First-principles data

| formula | space group | case | functional | remark | result | observed |
|---|---|---|---|---|---|---|
| orthorhombic copper selenophosphate (Cu₃PSe₄) | Pmn2₁ | - | r²SCAN | - | longest Se–neighbour distance in the first coordination sphere 2.436 Å | - |
| monoclinic Ga₄S₃Se₃ | P2/m | on the lattice of Al4S3Se3 | PBE+D3(BJ) | doubtful | near-Fermi-level density of states (DOS, window half-width ≈ 0.2 eV) 0.177 states/eV per atom | - |
| In₂SeS | - | nanosheet, +4% uniaxial strain in its plane, at right angles to a shortest lattice vector, other dimensions held | PBEsol+D3 | - | EA 4.58 eV | - |
| δ-tungsten mononitride | P-6m2 | - | GGA-PBE | - | Debye temperature from elastic constants 495.6 K | - |
| C15 NbCr₂ | Fd-3m | +3% biaxial strain in the (001) plane | GGA-PBE | - | near-Fermi-level density of states (DOS, window half-width ≈ 0.2 eV) 1.048 states/eV per atom; total energy per atom referenced to zero strain 15.60 meV/atom; direction-averaged in-plane stress σ_ip (positive for tension) 6.150 GPa | - |
| monoclinic ZrSi₂N₄ | Pm | -3.6% uniaxial strain along [010] | LDA | doubtful | directionally averaged hole effective mass (harmonic mean) 1.294 m_0 | - |
| trigonal Be₂AsI | P3m1 | - | r2SCAN+D3(BJ) | - | min. optical phonon freq. at Γ (imag. as negative) 57.46 1/cm | - |
| trigonal TiGe₃C₄ | P3m1 | - | PET-OMat-S (machine-learned potential) | without LO-TO splitting | top zone-centre optical mode 729 1/cm | - |
| MoReTe4 | P-6m2 | - | GGA-PBE | - | near-Fermi-level density of states (DOS, window half-width ≈ 0.2 eV) 0.577 states/eV per atom; maximum atom-resolved spin moment 0.000 Bohr magnetons | - |
| hexagonal Pt₆GeSi₂ | P-62m | - | GGA-PBE | doubtful: it includes the strain energy of another functional's geometry | formation energy -0.50 eV/atom | - |
| orthorhombic InGaAsBi | Pmm2 | +2.4% biaxial strain in the (100) plane, other dimensions held | GGA-PBE | - | calculated electronic band gap 0.00 eV | - |
| trigonal ZrSiC₂ | P3m1 | - | HSE06@PBE | - | calculated minimum direct energy gap 1.426 eV | - |
| rhombohedral Fe₃SnSi | R3m | - | PET-OMat-S (machine-learned potential) | - | average volume per atom 14.4 Å³ per atom | - |
| GeSi7 | R3m | - | LDA | - | m_e* 0.26 m_0 | - |
| MnBi₂Te₄ | - | nanosheet | GGA-PBE | - | magnetic moment 0.71 μ_B/atom | - |
| monoclinic Sb₂SeTe₂ | C2/m | +1.5% biaxial strain in the (001) plane | GGA-PBEsol | doubtful: the gap is so narrow that the bands may be crossed or inverted | calculated minimum direct energy gap 0.037 eV | unstrained Sb2SeTe2 (alloy, R-3m): band gap = 0.24 eV (300 K, infrared transmission) |